Benchmark for AlO(OH) (Cmc21)

Highest zone-center phonon (calculated without LO-TO splitting)
- calculated, PBE+D3(BJ): 3073 cm⁻¹
- calculated, r2SCAN: 3370 cm⁻¹
- calculated, r2SCAN+rVV10: 3302 cm⁻¹
- lab: 3290 cm⁻¹ (boehmite, orthorhombic, powder, 300 K, FTIR)

Formation energy
- calculated, RPA@r2SCAN: -2.54 eV/atom
- calculated, rVV10: -2.433 eV/atom
- calculated, optPBE-vdW: -2.471 eV/atom
- calculated, MACE-MPA-0+D3(BJ) (machine-learned potential): -2.528 eV/atom
- calculated, PBE0: -2.409 eV/atom
- calculated, PBE+D3(BJ): -2.37 eV/atom
- calculated, r2SCAN: -2.492 eV/atom
- calculated, r2SCAN+rVV10: -2.537 eV/atom
- calculated, r2SCAN+D4: -2.527 eV/atom
- lab: -996.1 kJ/mol, or -2.581 eV/atom (formation enthalpy, calorimetry)
- lab: -995.3 kJ/mol, or -2.579 eV/atom (formation enthalpy, powder, high-temperature oxide-melt calorimetry)
- lab: -994.2 kJ/mol, or -2.576 eV/atom (formation enthalpy, powder, 298 K, high-temperature oxide-melt drop solution calorimetry)

Volume
- calculated, r2SCAN+rVV10: 7.92 Å³/atom
- calculated, SevenNet-0+D3(BJ) (machine-learned potential): 7.926 Å³/atom
- calculated, optPBE-vdW: 8.259 Å³/atom
- calculated, r2SCAN+D4: 7.91 Å³/atom
- calculated, PBE+D3: 7.983 Å³/atom
- calculated, rVV10: 8.251 Å³/atom
- calculated, PBE0: 8.04 Å³/atom
- calculated, PBE+D3(BJ): 7.966 Å³/atom
- calculated, the RPA on the volume (on r2SCAN's orbitals): 8.24 Å³/atom
- calculated, r2SCAN: 8.01 Å³/atom
- calculated, MACE-MPA-0+D3(BJ) (machine-learned potential): 8.007 Å³/atom
- calculated, LDA: 7.481 Å³/atom
- lab: 8.16 Å³/atom (diffraction)